Within r2SCAN, the (11-20) surface of Fe3Ge2 in P-6m2 (3.9 Å film) (remark: doubtful) is found to have a work function φ of 4.57 eV.
A neutral Te vacancy (4-fold site) in a sheet of LaTe3 (32-atom cell) was studied in rev-vdW-DF2, where its work function φ equals 5.50 eV.
The (010) surface of Na2LiRh3O6 in C2/m (14.1 Å film) was studied in PBEsol, where its work function φ equals 3.65 eV.
Within r2SCAN, the Nb(Ta) defect in a sheet of TaMoSe₄ (25% Nb) is found to have a work function φ of 5.61 eV.
Within PBEsol, a (10-10) film of ZrN (about 8 Å thick, with Hf for the outermost Zr) is found to have a work function φ of 3.73 eV.
The (100) surface of Zr₂N in P4₂/mnm, no. 136 (5.4 Å film) was studied in r2SCAN, where its work function φ equals 3.51 eV.
Within r2SCAN, the (110) surface of rock-salt TaC (11.0 Å film) is found to have a work function φ of 4.00 eV. As measured, TaC (Fm-3m) has a work function of 4.38 eV.
Within optB86b-vdW, the (10-11) surface of rhombohedral Sb in R-3m, no. 166 (14.4 Å film) is found to have a work function φ of 4.66 eV. Experiment gives Sb (R-3m) a work function of 4.5 eV.